| Compound | Space group | Case | experiment | Method | Remark | Result |
|---|---|---|---|---|---|---|
| LuZnF<sub>5</sub> | C2/c | - | - | DFT (PBEsol) | doubtful | directionally averaged hole effective mass (harmonic mean) 1.509 m_0 |
| ordered Ca<sub>0.5</sub>Sr<sub>0.5</sub>InCl<sub>3</sub> | R3 | - | - | DFT-LDA | doubtful | directionally averaged hole effective mass (harmonic mean) 5.653 m_0 |
| CuPS<sub>3</sub> | P4<sub>2</sub>/mnm | at 1 GPa | - | DFT (PBEsol) | - | directionally averaged hole effective mass (harmonic mean) 1.204 m_0 |
| CdAl<sub>2</sub>O<sub>4</sub> | P2<sub>1</sub>/m | - | - | DFT (PBEsol) | doubtful | directionally averaged hole effective mass (harmonic mean) 0.915 m_0 |
| C<sub>16</sub>H<sub>8</sub>Br<sub>2</sub>As<sub>2</sub>O<sub>2</sub> | P2<sub>1</sub>/c | - | - | DFT-LDA | doubtful: the cells may differ in a second way, such as a distortion that only some of them made, so their differences needn't come from the stated change | directionally averaged hole effective mass (harmonic mean) 0.613 m_0 |
| LaLuO<sub>3</sub> | P3m1 | - | - | DFT (PBEsol) | - | directionally averaged hole effective mass (harmonic mean) 1.148 m_0; G<sub>Hill</sub> 32.18 GPa; VRH-averaged elastic modulus E 89.47 GPa; C11 224.9 GPa; C12 153.3 GPa |
| K3SbO4 | P-43n | -3% biaxial strain in the (001) plane | - | DFT (PBEsol) | doubtful | directionally averaged hole effective mass (harmonic mean) 4.820 m_0 |
| Ge<sub>2</sub>ZrSnO<sub>6</sub> | Pm | - | - | DFT (r2SCAN) | - | directionally averaged hole effective mass (harmonic mean) 1.923 m_0 |
| beta-SnSe | Cmcm | +3% biaxial strain in the (001) plane | unstrained SnSe (Pnma): hole mass 0.35 m_e (photoemission) | r2SCAN+rVV10 | doubtful: the gap is so narrow that the bands may be inverted | directionally averaged hole effective mass (harmonic mean) 0.113 m_0 |
| ordered In<sub>0.75</sub>Ga<sub>0.25</sub>TaO<sub>4</sub> | C2 | on the lattice of In3GaV4O16 | - | LDA+U | - | directionally averaged hole effective mass (harmonic mean) 2.173 m_0 |
| Si<sub>3</sub>Ge<sub>4</sub> | C2/m | at 2 GPa | - | SCAN | - | directionally averaged hole effective mass (harmonic mean) 0.155 m_0 |
| C14H14Cl2N2O4Pt | C2/c | at 6 GPa | - | HSE06+D3 | doubtful | directionally averaged hole effective mass (harmonic mean) 2.679 m_0 |
| SbAl<sub>7</sub>P<sub>2</sub>As<sub>6</sub> | Pm | - | - | HLE17 | doubtful | directionally averaged hole effective mass (harmonic mean) 0.755 m_0 |
| ordered AuIn<sub>0.5</sub>Ga<sub>0.5</sub>S<sub>2</sub> | I-42m | - | - | LMBJ | - | directionally averaged hole effective mass (harmonic mean) 0.306 m_0 |
| Sr2MnO3 | C2/c | +2% biaxial strain in the (001) plane, other dimensions held | - | DFT (PBEsol) | not the ground state; doubtful | directionally averaged hole effective mass (harmonic mean) 3.320 m_0 |
| Li2O | Pnma | -3% biaxial strain in the (100) plane | - | AM05 | doubtful | directionally averaged hole effective mass (harmonic mean) 1.447 m_0 |
| C<sub>14</sub>H<sub>12</sub>O<sub>8</sub>S<sub>4</sub> | P-1 | +3.6% uniaxial strain along [100], other dimensions held | - | HSE06+D3(BJ) | doubtful | directionally averaged hole effective mass (harmonic mean) 2.279 m_0 |
| FeGa<sub>3</sub> | P4<sub>2</sub>/mnm | -0.75% uniaxial strain along [100] | - | DFT (PBEsol) | - | directionally averaged hole effective mass (harmonic mean) 1.380 m_0; ΔE vs. the undeformed cell 0.469 meV/atom; uniaxial stress (tension positive) -1.254 GPa |
| ordered Ba<sub>0.5</sub>Sr<sub>0.5</sub>ZrO<sub>3</sub> | P4mm | on the lattice of BaSrTi2O6 | - | MS2 | doubtful | directionally averaged hole effective mass (harmonic mean) 1.145 m_0 |
| C3H6N8O6 | P-1 | at 1 GPa | - | rVV10 | doubtful: two programs disagree under rVV10 | directionally averaged hole effective mass (harmonic mean) 4.834 m_0 |
| Sr<sub>3</sub>Ge<sub>2</sub>O<sub>7</sub> | I4/mmm | -3% uniaxial strain along [110] | - | DFT (r2SCAN) | - | directionally averaged hole effective mass (harmonic mean) 1.095 m_0; ΔE vs. the undeformed cell 10.28 meV/atom; uniaxial stress (tension positive) -8.931 GPa |
| HfSiC<sub>2</sub> | P6<sub>3</sub>mc | - | - | DFT-LDA | - | directionally averaged hole effective mass (harmonic mean) 0.395 m_0 |
| ordered AlTeBr<sub>0.25</sub>Cl<sub>0.25</sub>I<sub>0.5</sub> | P1 | - | - | DFT-LDA | - | directionally averaged hole effective mass (harmonic mean) 0.679 m_0 |
| PbZrTi<sub>2</sub>O<sub>7</sub> | P2<sub>1</sub>/m | - | - | DFT (r2SCAN) | - | directionally averaged hole effective mass (harmonic mean) 1.828 m_0 |